Relaxed structures from a DFT study of interstitial Mn in Si2ON2 (Cmc21)

They can include metastable forms and reference structures, such as a clean host or a free molecule. Learned potentials proposed many of the starting structures, and made any amorphous part.

A periodic cell (MnN32O16Si32, charge +1, atomic moments summing to 3.8 μB), relaxed in r2SCAN with forces of up to 0.14 eV/Å left:
81
Lattice="8.8846 -5.5009 0 -8.8846 -5.5009 0 0 -5.5009 -9.712" pbc="T T T"
Si -2.914 -12.948 -9.711
Si 2.919 -12.948 -9.71
Si -2.841 -7.416 -9.71
Si 2.846 -7.416 -9.71
O 0.003 -15.157 -9.52
O 0.003 -9.867 -9.459
O -4.465 -12.557 -9.45
O 4.47 -12.556 -9.45
N -2.548 -14.458 -8.954
N 2.554 -14.459 -8.955
N -7.002 -11.685 -8.966
N -1.881 -11.739 -8.979
N 1.885 -11.74 -8.978
N 7.008 -11.685 -8.966
N -2.501 -8.944 -8.959
N 2.506 -8.944 -8.96
Si -1.581 -11.848 -7.262
Si 1.585 -11.848 -7.261
Si -5.989 -9.095 -7.271
Si -2.859 -9.082 -7.279
Si 2.863 -9.082 -7.28
Si 5.994 -9.095 -7.271
Si -1.56 -6.328 -7.276
Si 1.565 -6.329 -7.276
O 0.002 -12.197 -7.07
O -4.423 -9.422 -7.014
O 4.427 -9.423 -7.015
O 0.002 -6.657 -6.997
N -2.515 -13.078 -6.53
N 2.52 -13.078 -6.529
N -6.939 -10.319 -6.531
N -1.926 -10.328 -6.538
N 1.931 -10.328 -6.539
N 6.944 -10.319 -6.53
N -2.497 -7.568 -6.537
N 2.503 -7.568 -6.537
Si -1.567 -10.176 -4.857
Si 1.572 -10.176 -4.857
Si -6.005 -7.424 -4.85
Si -2.868 -7.425 -4.862
Si 2.874 -7.425 -4.862
Si 6.01 -7.424 -4.851
Si -1.569 -4.671 -4.856
Si 1.574 -4.671 -4.857
O 0.003 -9.845 -4.611
O -4.436 -7.097 -4.601
O 4.441 -7.096 -4.601
O 0.003 -4.353 -4.605
N -1.94 -11.686 -4.106
N 1.945 -11.686 -4.105
N -6.385 -8.934 -4.103
N -2.497 -8.937 -4.108
N 2.502 -8.937 -4.109
N 6.39 -8.934 -4.102
N -1.943 -6.185 -4.105
N 1.948 -6.185 -4.104
Si -2.874 -9.095 -2.441
Si 2.879 -9.095 -2.441
Si -7.313 -6.334 -2.433
Si -1.598 -6.33 -2.435
Si 1.603 -6.33 -2.435
Si 7.317 -6.333 -2.433
Si -2.868 -3.574 -2.433
Si 2.873 -3.574 -2.434
O 0.002 -12.154 -2.176
O -4.444 -9.41 -2.178
O 4.448 -9.41 -2.177
O 0.002 -6.707 -2.196
N -1.94 -10.322 -1.676
N 1.945 -10.322 -1.677
N -6.388 -7.572 -1.671
N -2.497 -7.585 -1.666
N 2.502 -7.585 -1.665
N 6.393 -7.571 -1.671
N -1.94 -4.821 -1.679
N 1.945 -4.822 -1.68
Mn 0.002 -7.241 -0.112
Si -7.302 -4.658 -0.007
Si -1.575 -4.672 -0.011
Si 1.58 -4.673 -0.012
Si 7.308 -4.658 -0.007

A periodic cell (MnN32O16Si32, atomic moments summing to 3 μB), relaxed in r2SCAN with forces of up to 0.18 eV/Å left:
81
Lattice="8.8846 -5.5009 0 -8.8846 -5.5009 0 0 -5.5009 -9.712" pbc="T T T"
O -4.441 -12.606 -9.492
O 4.443 -12.61 -9.49
O 0.002 -9.859 -9.499
O -0.002 -15.348 -9.423
N -2.504 -14.437 -8.982
N 2.5 -14.436 -8.976
N -6.93 -11.69 -8.981
N -1.944 -11.692 -8.976
N 1.949 -11.691 -8.974
N 6.932 -11.693 -8.987
N -2.495 -8.941 -8.973
N 2.497 -8.938 -8.97
Si -1.576 -11.836 -7.309
Si 1.578 -11.835 -7.307
Si -5.989 -9.075 -7.303
Si -2.867 -9.094 -7.303
Si 2.868 -9.092 -7.301
Si 5.99 -9.075 -7.308
Si -1.586 -6.372 -7.319
Si 1.583 -6.366 -7.313
O 0.001 -12.224 -7.072
O -0.001 -6.733 -7.102
O -4.438 -9.456 -7.046
O 4.439 -9.454 -7.046
Mn -0.007 -4.109 -6.81
N -2.514 -13.071 -6.557
N 2.514 -13.071 -6.553
N -7.017 -10.286 -6.565
N -1.918 -10.322 -6.554
N 1.921 -10.322 -6.552
N 7.016 -10.293 -6.578
N -2.531 -7.569 -6.554
N 2.53 -7.567 -6.552
Si -1.57 -10.177 -4.872
Si 1.574 -10.179 -4.87
Si -6.014 -7.446 -4.866
Si -2.857 -7.402 -4.865
Si 2.864 -7.409 -4.864
Si 6.02 -7.446 -4.868
Si -1.311 -4.62 -4.767
Si 1.328 -4.639 -4.757
O 0.002 -9.861 -4.621
O -4.44 -7.114 -4.617
O 4.446 -7.115 -4.618
N -1.947 -11.687 -4.125
N 1.951 -11.689 -4.122
N -6.421 -8.945 -4.133
N -2.489 -8.93 -4.132
N 2.495 -8.935 -4.129
N 6.424 -8.943 -4.133
N -1.893 -6.182 -4.145
N 1.903 -6.194 -4.137
O 0.008 -4.435 -3.726
Si -2.87 -9.077 -2.463
Si 2.873 -9.081 -2.458
Si -7.312 -6.34 -2.452
Si -1.545 -6.331 -2.46
Si 1.55 -6.335 -2.453
Si 7.312 -6.34 -2.454
Si -2.858 -3.597 -2.467
Si 2.86 -3.597 -2.464
O 0 -12.145 -2.196
O -4.443 -9.401 -2.234
O 4.445 -9.405 -2.231
O 0.001 -6.712 -2.121
N -1.943 -10.323 -1.699
N 1.943 -10.325 -1.695
N -6.394 -7.585 -1.696
N -2.498 -7.573 -1.707
N 2.5 -7.577 -1.702
N 6.393 -7.585 -1.699
N -1.979 -4.846 -1.679
N 1.985 -4.848 -1.677
Si -2.868 -7.421 -0.039
Si 2.87 -7.423 -0.035
Si -7.299 -4.68 -0.026
Si -1.574 -4.683 -0.028
Si 1.578 -4.683 -0.026
Si 7.297 -4.681 -0.03
Si -2.873 -1.941 -0.034
Si 2.874 -1.938 -0.03

A periodic cell (MnN32O16Si32, charge +2, net moment 5 μB), relaxed in DD-RSH-CAM with forces of up to 0.17 eV/Å left:
81
Lattice="8.8846 -5.5009 0 -8.8846 -5.5009 0 0 -5.5009 -9.712" pbc="T T T"
O 0.003 -15.195 -9.562
Mn 0.003 -12.974 -9.527
O -4.484 -12.635 -9.486
O 4.49 -12.633 -9.487
O 0.002 -9.978 -9.516
N -1.898 -11.74 -8.998
N 1.902 -11.741 -8.997
N -2.438 -14.405 -8.944
N 2.443 -14.405 -8.946
N -6.962 -11.673 -8.948
N 6.967 -11.673 -8.949
N -2.452 -8.931 -8.945
N 2.456 -8.931 -8.946
O 0.002 -12.189 -7.258
Si -1.603 -11.826 -7.268
Si 1.607 -11.827 -7.267
Si -6.006 -9.078 -7.272
Si -2.855 -9.064 -7.281
Si 2.86 -9.064 -7.281
Si 6.011 -9.078 -7.271
Si -1.565 -6.316 -7.267
Si 1.57 -6.316 -7.266
O -4.431 -9.342 -7.102
O 4.436 -9.342 -7.104
O 0.002 -6.57 -7.043
N -2.478 -13.076 -6.517
N 2.482 -13.076 -6.517
N -6.901 -10.323 -6.513
N -1.956 -10.334 -6.531
N 1.961 -10.334 -6.532
N 6.906 -10.323 -6.513
N -2.456 -7.577 -6.52
N 2.462 -7.577 -6.519
Si -1.573 -10.187 -4.853
Si 1.578 -10.187 -4.853
Si -2.849 -7.431 -4.855
Si 2.854 -7.431 -4.855
Si -5.994 -7.428 -4.846
Si 5.999 -7.429 -4.846
Si -1.568 -4.671 -4.849
Si 1.573 -4.671 -4.85
O 0.003 -9.937 -4.657
O -4.421 -7.157 -4.642
O 4.426 -7.157 -4.641
O 0.003 -4.39 -4.644
N -1.983 -11.678 -4.095
N 1.988 -11.678 -4.094
N -6.401 -8.927 -4.094
N -2.456 -8.928 -4.093
N 2.461 -8.928 -4.094
N 6.407 -8.928 -4.093
N -1.93 -6.187 -4.082
N 1.934 -6.187 -4.082
Si -2.867 -9.086 -2.442
Si 2.871 -9.085 -2.442
Si -7.309 -6.327 -2.437
Si -1.584 -6.318 -2.422
Si 1.588 -6.319 -2.422
Si 7.314 -6.327 -2.438
Si -2.872 -3.565 -2.434
Si 2.876 -3.565 -2.434
O 0.002 -12.068 -2.222
O -4.436 -9.319 -2.204
O 4.441 -9.319 -2.204
O 0.002 -6.635 -2.015
N -1.983 -10.335 -1.663
N 1.988 -10.335 -1.664
N -6.435 -7.585 -1.662
N 6.44 -7.585 -1.663
N -1.986 -4.831 -1.668
N 1.991 -4.831 -1.668
N -2.439 -7.597 -1.643
N 2.443 -7.598 -1.642
Si -2.943 -7.441 -0.013
Si 2.948 -7.44 -0.012
Si -7.289 -4.688 -0.015
Si -1.582 -4.662 -0.02
Si 1.587 -4.662 -0.02
Si 7.294 -4.687 -0.014
Si -2.818 -1.928 -0.004
Si 2.823 -1.928 -0.004

A periodic cell (MnN32O16Si32, charge +1, net moment 4 μB), relaxed in DD-RSH-CAM with forces of up to 0.15 eV/Å left:
81
Lattice="8.8846 -5.5009 0 -8.8846 -5.5009 0 0 -5.5009 -9.712" pbc="T T T"
O -0.009 -15.347 -9.516
O -4.453 -12.659 -9.502
O 4.434 -12.658 -9.503
O -0.009 -9.908 -9.52
Mn -0.001 -13.182 -9.069
N -2.425 -14.403 -8.952
N 2.404 -14.401 -8.953
N -6.917 -11.675 -8.955
N -1.923 -11.704 -8.974
N 1.902 -11.704 -8.973
N 6.898 -11.675 -8.956
N -2.481 -8.929 -8.957
N 2.461 -8.929 -8.957
Si -1.612 -11.806 -7.266
Si 1.589 -11.808 -7.266
Si -6.036 -9.064 -7.287
Si -2.885 -9.059 -7.292
Si 2.864 -9.06 -7.292
Si 6.015 -9.065 -7.287
Si -1.586 -6.316 -7.288
Si 1.566 -6.317 -7.287
O -0.012 -12.07 -7.077
O -4.462 -9.329 -7.116
O 4.441 -9.329 -7.114
O -0.01 -6.578 -7.1
N -2.482 -13.071 -6.522
N 2.462 -13.071 -6.521
N -6.925 -10.318 -6.529
N -2.008 -10.319 -6.523
N 1.987 -10.32 -6.523
N 6.905 -10.318 -6.529
N -2.478 -7.57 -6.529
N 2.456 -7.571 -6.527
Si -1.589 -10.177 -4.861
Si 1.569 -10.178 -4.862
Si -6.017 -7.426 -4.854
Si -2.868 -7.425 -4.863
Si 2.849 -7.424 -4.862
Si 5.997 -7.426 -4.855
Si -1.582 -4.672 -4.862
Si 1.562 -4.672 -4.862
O -0.01 -9.926 -4.677
O 4.423 -7.161 -4.651
O -0.01 -4.396 -4.656
O -4.443 -7.162 -4.65
N -1.992 -11.672 -4.099
N 1.974 -11.671 -4.097
N -6.425 -8.922 -4.101
N -2.469 -8.919 -4.1
N 2.449 -8.919 -4.101
N 6.404 -8.922 -4.101
N -1.967 -6.173 -4.101
N 1.947 -6.173 -4.099
Si -2.883 -9.072 -2.448
Si 2.863 -9.072 -2.448
Si -7.318 -6.323 -2.44
Si -1.586 -6.319 -2.439
Si 1.566 -6.319 -2.438
Si 7.298 -6.322 -2.441
Si -2.877 -3.57 -2.44
Si 2.857 -3.57 -2.44
O -0.01 -12.071 -2.226
O -4.454 -9.336 -2.227
O 4.434 -9.335 -2.225
O -0.01 -6.6 -2.162
N -1.995 -10.328 -1.673
N 1.976 -10.328 -1.673
N -6.431 -7.579 -1.671
N -2.483 -7.577 -1.681
N 2.462 -7.577 -1.68
N 6.412 -7.579 -1.672
N -1.99 -4.828 -1.671
N 1.97 -4.827 -1.672
Si -2.891 -7.429 -0.027
Si 2.872 -7.427 -0.028
Si -7.297 -4.7 -0.021
Si -1.584 -4.662 -0.019
Si 1.565 -4.662 -0.02
Si 7.28 -4.7 -0.021
Si -2.874 -1.933 -0.013
Si 2.855 -1.933 -0.013

A periodic cell (MnN32O16Si32, net moment 3 μB), relaxed in DD-RSH-CAM with forces of up to 0.17 eV/Å left:
81
Lattice="8.8846 -5.5009 0 -8.8846 -5.5009 0 0 -5.5009 -9.712" pbc="T T T"
O -0.01 -15.289 -9.535
O -4.468 -12.652 -9.523
O 4.448 -12.653 -9.525
O -0.009 -9.918 -9.535
N -2.437 -14.392 -8.963
N 2.418 -14.392 -8.962
Mn -0.01 -13.128 -8.987
N -6.94 -11.671 -8.969
N -1.943 -11.682 -9.007
N 1.923 -11.683 -9.007
N 6.919 -11.669 -8.968
N -2.463 -8.919 -8.97
N 2.445 -8.92 -8.97
Si -6.017 -9.058 -7.291
Si -2.864 -9.101 -7.305
Si 2.844 -9.102 -7.304
Si 5.997 -9.056 -7.291
Si -1.589 -6.32 -7.292
Si 1.569 -6.321 -7.293
Si -1.456 -11.927 -7.223
Si 1.436 -11.929 -7.223
O -4.447 -9.365 -7.154
O 4.428 -9.365 -7.153
O -0.01 -6.566 -7.095
N -1.984 -10.352 -6.561
N 1.965 -10.355 -6.561
N -2.548 -13.075 -6.511
N 2.527 -13.077 -6.51
N -6.911 -10.324 -6.539
N 6.892 -10.322 -6.539
N -2.478 -7.585 -6.544
N 2.457 -7.586 -6.544
O -0.011 -11.905 -6.39
Si -1.563 -10.197 -4.904
Si 1.544 -10.198 -4.904
Si -5.993 -7.425 -4.855
Si -2.855 -7.441 -4.873
Si 2.835 -7.443 -4.873
Si 5.973 -7.423 -4.855
Si -1.584 -4.668 -4.876
Si 1.564 -4.669 -4.876
O -0.009 -4.386 -4.679
O -0.009 -9.862 -4.611
O -4.42 -7.161 -4.611
O 4.401 -7.162 -4.611
N -2.011 -11.667 -4.104
N 1.99 -11.669 -4.104
N -6.417 -8.928 -4.107
N -2.468 -8.938 -4.121
N 2.449 -8.94 -4.121
N 6.399 -8.926 -4.107
N -1.949 -6.179 -4.118
N 1.929 -6.182 -4.118
Si -2.879 -9.07 -2.466
Si 2.859 -9.071 -2.466
Si -7.317 -6.316 -2.459
Si 7.297 -6.315 -2.459
Si -1.585 -6.313 -2.449
Si 1.564 -6.315 -2.45
Si -2.878 -3.562 -2.449
Si 2.859 -3.564 -2.449
O -0.01 -12.06 -2.236
O -4.452 -9.331 -2.231
O 4.432 -9.331 -2.231
O -0.011 -6.602 -2.156
N -1.994 -10.324 -1.681
N 1.975 -10.326 -1.68
N -6.441 -7.574 -1.681
N -2.482 -7.574 -1.692
N 2.461 -7.575 -1.692
N 6.421 -7.573 -1.681
N -1.982 -4.816 -1.697
N 1.963 -4.818 -1.697
Si -2.899 -7.403 -0.033
Si 2.879 -7.404 -0.033
Si -7.292 -4.683 -0.029
Si -1.586 -4.668 -0.03
Si 1.567 -4.669 -0.03
Si 7.272 -4.682 -0.029
Si -2.861 -1.932 -0.022
Si 2.841 -1.933 -0.022

A periodic cell (MnN32O16Si32, charge -1, net moment 4 μB), relaxed in DD-RSH-CAM with forces of up to 0.16 eV/Å left:
81
Lattice="8.8846 -5.5009 0 -8.8846 -5.5009 0 0 -5.5009 -9.712" pbc="T T T"
Si -2.894 -7.433 -9.702
Si 2.885 -7.433 -9.701
O -4.419 -12.687 -9.485
O 4.41 -12.688 -9.486
O -0.004 -9.926 -9.535
O -0.004 -15.323 -9.353
N -2.469 -14.459 -8.969
N 2.46 -14.459 -8.969
N -1.96 -11.695 -8.963
N 1.952 -11.695 -8.962
N -6.851 -11.667 -8.913
N 6.842 -11.666 -8.914
N -2.47 -8.932 -8.947
N 2.462 -8.933 -8.948
Si -1.584 -11.831 -7.294
Si 1.575 -11.832 -7.294
Si -6.012 -9.083 -7.315
Si -2.86 -9.075 -7.294
Si 2.851 -9.076 -7.294
Si 6.003 -9.083 -7.314
Si -1.586 -6.318 -7.287
Si 1.577 -6.319 -7.286
O -4.437 -9.343 -7.086
O 4.428 -9.343 -7.086
O -0.004 -6.554 -7.077
O -0.005 -12.129 -7.033
N -1.965 -10.325 -6.559
N 1.956 -10.325 -6.559
N -2.489 -13.091 -6.548
N 2.48 -13.092 -6.547
N -6.896 -10.329 -6.511
N 6.887 -10.328 -6.51
N -2.442 -7.59 -6.516
N 2.433 -7.591 -6.515
Si -1.587 -10.216 -4.878
Si 1.578 -10.216 -4.878
Si -2.833 -7.453 -4.856
Si 2.824 -7.453 -4.855
Si -5.985 -7.401 -4.879
Si 5.976 -7.401 -4.879
Si -1.605 -4.673 -4.859
Si 1.596 -4.673 -4.859
O -0.004 -9.952 -4.693
O -4.406 -7.185 -4.666
O 4.397 -7.186 -4.666
O -0.004 -4.274 -4.665
N -2.001 -11.685 -4.175
N 1.992 -11.686 -4.174
N -6.435 -8.901 -4.088
N -2.431 -8.936 -4.1
N 2.422 -8.937 -4.101
N 6.427 -8.9 -4.088
N -1.948 -6.175 -4.099
N 1.939 -6.175 -4.098
Mn -0.004 -13.018 -4.008
Si -2.82 -9.133 -2.435
Si 2.811 -9.133 -2.436
Si -1.586 -6.325 -2.421
Si 1.577 -6.326 -2.421
Si 2.891 -3.55 -2.415
Si -2.9 -3.55 -2.414
O -4.415 -9.359 -2.259
O 4.407 -9.357 -2.259
O -0.005 -6.554 -2.216
Si -7.616 -6.471 -2.241
Si 7.609 -6.47 -2.241
N -1.902 -10.361 -1.683
N 1.894 -10.362 -1.683
N -2.448 -7.605 -1.675
N 2.439 -7.606 -1.674
N -2.011 -4.834 -1.668
N 2.002 -4.834 -1.668
N -6.389 -7.59 -1.629
N 6.382 -7.59 -1.63
O -0.004 -0.975 -1.093
Si -2.851 -7.463 -0.01
Si 2.842 -7.463 -0.01
Si -7.363 -4.721 -0.014
Si -1.585 -4.683 -0.008
Si 1.576 -4.683 -0.009
Si 7.354 -4.72 -0.013

A periodic cell (MnN32O16Si32, charge -3), relaxed in DD-RSH-CAM:
81
Lattice="8.8846 -5.5009 0 -8.8846 -5.5009 0 0 -5.5009 -9.712" pbc="T T T"
Si -7.295 -10.172 -9.692
Si 7.297 -10.172 -9.693
Si -2.81 -7.41 -9.711
Si 2.812 -7.408 -9.71
O 0.001 -15.321 -9.454
O -4.478 -12.656 -9.542
O 4.48 -12.658 -9.542
O 0.002 -9.999 -9.547
N -2.505 -14.416 -8.956
N 2.505 -14.415 -8.955
N -6.963 -11.669 -8.973
N 6.965 -11.669 -8.974
N -2.436 -8.916 -8.957
N 2.44 -8.915 -8.957
N -2.013 -11.672 -8.948
N 2.018 -11.672 -8.947
O -0.001 -7.538 -7.623
Si -1.59 -11.821 -7.294
Si 1.594 -11.821 -7.293
Si -5.985 -9.105 -7.267
Si 5.988 -9.106 -7.267
Si -2.799 -9.008 -7.279
Si 2.801 -9.006 -7.278
Si -1.218 -6.405 -7.309
Si 1.216 -6.406 -7.308
O 0.002 -12.114 -7.131
O -4.382 -9.262 -7.099
O 4.385 -9.258 -7.094
Mn 0.001 -4.536 -6.79
N -2.467 -13.071 -6.535
N 2.472 -13.069 -6.534
N -6.827 -10.342 -6.528
N -1.961 -10.324 -6.528
N 1.964 -10.323 -6.528
N 6.829 -10.346 -6.531
N -2.376 -7.545 -6.516
N 2.376 -7.544 -6.515
Si -1.584 -10.171 -4.863
Si 1.587 -10.17 -4.863
Si -6.02 -7.464 -4.864
Si 6.023 -7.465 -4.865
Si -2.826 -7.378 -4.89
Si 2.829 -7.377 -4.89
Si -1.234 -4.673 -4.847
Si 1.238 -4.673 -4.847
O -4.432 -7.191 -4.679
O 4.435 -7.189 -4.682
O 0.002 -9.948 -4.647
N -2.01 -11.658 -4.098
N 2.013 -11.657 -4.097
N -6.503 -8.917 -4.117
N -2.448 -8.904 -4.103
N 2.451 -8.903 -4.104
N 6.505 -8.919 -4.118
N -1.933 -6.169 -4.1
N 1.936 -6.169 -4.099
O 0.002 -4.507 -3.668
Si -1.539 -6.293 -2.453
Si 1.542 -6.293 -2.452
Si -2.82 -3.564 -2.481
Si 2.822 -3.563 -2.48
Si -2.876 -9.037 -2.449
Si 2.878 -9.036 -2.449
Si -7.296 -6.295 -2.438
Si 7.298 -6.296 -2.438
O 0.001 -12.013 -2.259
O -4.462 -9.295 -2.285
O 4.464 -9.296 -2.285
O 0.001 -6.672 -2.104
N -1.99 -10.299 -1.664
N 1.992 -10.298 -1.664
N -6.447 -7.572 -1.673
N -2.475 -7.552 -1.676
N 2.478 -7.552 -1.675
N 6.45 -7.573 -1.675
N -2.019 -4.837 -1.649
N 2.022 -4.836 -1.649
Si -2.898 -7.427 -0.017
Si 2.901 -7.427 -0.017
Si -1.586 -4.685 -0.01
Si 1.59 -4.685 -0.01

A periodic cell (MnN32O16Si32, charge -3, net moment 4 μB), relaxed in DD-RSH-CAM:
81
Lattice="8.8846 -5.5009 0 -8.8846 -5.5009 0 0 -5.5009 -9.712" pbc="T T T"
Si -2.807 -7.412 -9.71
Si 2.809 -7.411 -9.709
O 0.001 -15.273 -9.612
O -4.478 -12.669 -9.53
O 4.481 -12.67 -9.531
O 0.002 -10.004 -9.539
N -2.492 -14.428 -8.95
N -6.976 -11.669 -8.981
N 6.977 -11.67 -8.983
N -2.436 -8.917 -8.952
N 2.439 -8.917 -8.951
N 2.493 -14.428 -8.95
N -2.018 -11.677 -8.944
N 2.022 -11.676 -8.943
O -0.001 -7.576 -7.618
Si -1.595 -11.825 -7.292
Si 1.599 -11.824 -7.292
Si -5.979 -9.117 -7.263
Si 5.982 -9.118 -7.263
Si -2.796 -9.007 -7.275
Si 2.798 -9.006 -7.274
Si -1.187 -6.408 -7.32
Si 1.186 -6.409 -7.319
O 0.002 -12.124 -7.148
O -4.382 -9.281 -7.091
O 4.384 -9.277 -7.086
Mn 0.001 -4.136 -6.931
N -2.473 -13.08 -6.536
N 2.478 -13.078 -6.536
N -6.894 -10.327 -6.53
N -1.959 -10.326 -6.527
N 1.961 -10.326 -6.527
N 6.896 -10.332 -6.533
N -2.38 -7.534 -6.523
N 2.379 -7.533 -6.523
Si -1.583 -10.174 -4.861
Si 1.586 -10.173 -4.861
Si -6.022 -7.473 -4.86
Si 6.025 -7.474 -4.861
Si -2.823 -7.371 -4.891
Si 2.825 -7.371 -4.891
Si -1.198 -4.658 -4.79
Si 1.202 -4.657 -4.789
O -4.432 -7.197 -4.686
O 4.436 -7.196 -4.689
O 0.002 -9.951 -4.645
N -2.009 -11.665 -4.104
N 2.012 -11.664 -4.103
N -6.499 -8.923 -4.102
N -2.45 -8.904 -4.109
N 2.454 -8.903 -4.109
N 6.501 -8.925 -4.103
N -1.944 -6.164 -4.085
N 1.948 -6.164 -4.084
O 0.003 -4.555 -3.563
Si -2.88 -9.039 -2.456
Si 2.883 -9.039 -2.456
Si -2.822 -3.572 -2.469
Si 2.825 -3.571 -2.468
Si -7.294 -6.305 -2.444
Si -1.533 -6.3 -2.443
Si 1.535 -6.3 -2.442
Si 7.296 -6.306 -2.445
O 0.001 -12.015 -2.261
O -4.462 -9.299 -2.278
O 4.464 -9.3 -2.278
O 0.001 -6.704 -2.082
N -2.015 -10.314 -1.681
N 2.017 -10.314 -1.681
N -6.449 -7.58 -1.67
N -2.477 -7.561 -1.67
N 2.48 -7.561 -1.669
N 6.451 -7.58 -1.672
N -2.025 -4.846 -1.637
N 2.028 -4.846 -1.636
Si -2.898 -7.435 -0.012
Si 2.9 -7.435 -0.012
Si -7.298 -4.678 -0.014
Si -1.586 -4.69 -0.004
Si 1.589 -4.69 -0.003
Si 7.3 -4.678 -0.015

A periodic cell (MnN32O16Si32, charge -5), relaxed in DD-RSH-CAM with forces of up to 0.13 eV/Å left:
81
Lattice="8.8846 -5.5009 0 -8.8846 -5.5009 0 0 -5.5009 -9.712" pbc="T T T"
Si 2.861 -13.018 -9.7
Si 1.621 -10.195 -9.701
Si 2.763 -7.343 -9.703
O -4.497 -12.628 -9.571
O 4.463 -12.742 -9.54
O 0.023 -10.016 -9.537
N -2.517 -14.401 -8.994
N -2.012 -11.664 -8.969
N 6.932 -11.638 -9.007
N -2.407 -8.904 -8.976
N -7.009 -11.684 -8.886
N 2.046 -11.681 -8.932
Si -7.809 -10.115 -8.921
N 2.459 -8.907 -8.95
N 2.406 -14.416 -8.842
O -0.078 -7.575 -7.668
Si -1.571 -11.807 -7.318
Si 1.621 -11.825 -7.281
Si 6.026 -9.101 -7.303
Si -2.777 -8.979 -7.3
Si 2.828 -9.02 -7.279
Si 1.172 -6.515 -7.275
Si -1.221 -6.36 -7.332
Si -5.966 -9.089 -7.203
O 0.017 -12.086 -7.144
O 4.419 -9.26 -7.098
O -4.35 -9.236 -7.122
Mn 0.127 -4.651 -6.746
N -2.443 -13.063 -6.57
N -1.944 -10.305 -6.554
N 6.872 -10.328 -6.555
N 2.496 -13.049 -6.497
N 1.987 -10.325 -6.526
N 2.368 -7.588 -6.492
N -2.397 -7.51 -6.531
N -6.69 -10.323 -6.364
Si -1.572 -10.154 -4.886
Si 6.058 -7.469 -4.897
Si -2.839 -7.359 -4.903
Si 2.853 -7.398 -4.878
Si -1.163 -4.684 -4.858
Si 1.605 -10.171 -4.85
Si -6.043 -7.459 -4.83
Si 1.303 -4.702 -4.804
O 0.008 -9.902 -4.678
O -4.441 -7.181 -4.654
O 4.471 -7.199 -4.727
N 1.948 -11.69 -4.132
N -1.997 -11.649 -4.142
N -6.52 -8.904 -4.068
N -2.467 -8.898 -4.133
N 2.499 -8.914 -4.121
N 6.574 -8.905 -4.14
N -1.934 -6.164 -4.107
N 1.989 -6.198 -4.048
O 0.033 -4.579 -3.627
Si -2.925 -9.019 -2.483
Si -1.512 -6.29 -2.469
Si 7.289 -6.277 -2.47
Si -2.778 -3.551 -2.508
Si 2.898 -9.106 -2.437
Si 1.573 -6.339 -2.415
Si -7.29 -6.229 -2.417
Si 2.769 -3.54 -2.438
O -0.02 -11.96 -2.301
O -4.506 -9.219 -2.291
O 4.525 -9.228 -2.345
O 0.013 -6.699 -2.094
N 2.155 -10.366 -1.751
N -2.157 -10.335 -1.72
N 2.489 -7.593 -1.654
N 6.48 -7.571 -1.691
N -2.481 -7.542 -1.702
N -1.988 -4.83 -1.663
N -6.538 -7.587 -1.64
N 2.035 -4.862 -1.624
O -0.074 -9.774 -0.337
Si 7.263 -4.653 -0.076
Si -2.92 -7.41 -0.044
Si -1.564 -4.677 -0.024
Si -2.818 -1.904 -0.024

A periodic cell (MnN32O16Si32, charge -5, net moment 2 μB), relaxed in DD-RSH-CAM with forces of up to 0.20 eV/Å left:
81
Lattice="8.8846 -5.5009 0 -8.8846 -5.5009 0 0 -5.5009 -9.712" pbc="T T T"
Si 2.85 -13.011 -9.692
Si 1.615 -10.187 -9.697
Si 2.797 -7.35 -9.701
O -4.469 -12.627 -9.554
O 0.017 -9.991 -9.55
O 4.447 -12.712 -9.544
N -2.505 -14.424 -8.995
N -1.986 -11.678 -8.971
N 6.902 -11.665 -9.026
N -2.464 -8.931 -8.983
N 2.026 -11.677 -8.931
Si -7.78 -10.117 -8.914
N 2.482 -8.912 -8.949
N 1.875 -6.213 -8.899
N 2.441 -14.424 -8.841
O -0.155 -7.695 -7.769
Si 1.081 -6.666 -7.383
Si -1.275 -6.429 -7.379
Si -1.561 -11.811 -7.313
Si 1.625 -11.803 -7.272
Si 6.062 -9.116 -7.298
Si -2.822 -9.006 -7.297
Si 2.861 -9.028 -7.276
Si -6.001 -9.053 -7.172
O 0.025 -12.016 -7.118
O -4.387 -9.253 -7.072
O 4.452 -9.276 -7.087
Mn 0.138 -4.727 -6.776
N -2.431 -13.074 -6.573
N 6.922 -10.361 -6.576
N -1.973 -10.317 -6.554
N 2.533 -12.993 -6.488
N 2.002 -10.308 -6.52
N 2.353 -7.593 -6.517
N -2.425 -7.532 -6.54
N -6.751 -10.222 -6.291
Si -1.581 -10.162 -4.893
Si 1.602 -10.15 -4.85
Si 6.047 -7.475 -4.907
Si 2.829 -7.37 -4.896
Si -2.819 -7.35 -4.899
Si -6.015 -7.414 -4.818
O 4.457 -7.195 -4.766
Si -1.12 -4.658 -4.844
O -0.001 -9.902 -4.697
Si 1.345 -4.624 -4.747
O -4.414 -7.143 -4.633
N -2 -11.659 -4.147
N 1.962 -11.657 -4.12
N -2.466 -8.898 -4.135
N 2.474 -8.879 -4.12
N 6.552 -8.919 -4.149
N -1.9 -6.16 -4.105
N -6.483 -8.851 -4.036
N 2.003 -6.159 -4.038
O 0.058 -4.513 -3.607
Si -2.906 -9.029 -2.484
Si -1.512 -6.294 -2.462
Si 7.294 -6.301 -2.479
Si -2.801 -3.567 -2.518
Si 2.874 -9.091 -2.438
Si 1.587 -6.317 -2.407
Si -7.29 -6.219 -2.411
Si 2.799 -3.519 -2.415
O -0.016 -12 -2.301
O -4.483 -9.228 -2.264
O 4.501 -9.247 -2.348
O 0.022 -6.672 -2.097
N -2.136 -10.35 -1.732
N 2.106 -10.335 -1.749
N -2.461 -7.557 -1.695
N 6.463 -7.588 -1.704
N -2 -4.835 -1.665
N -6.501 -7.561 -1.634
N 2.488 -7.579 -1.648
N 2.044 -4.84 -1.617
O -0.077 -9.805 -0.305
Si 7.259 -4.681 -0.086
Si -2.896 -7.425 -0.036
Si -1.57 -4.681 -0.025
Si -2.848 -1.927 -0.042
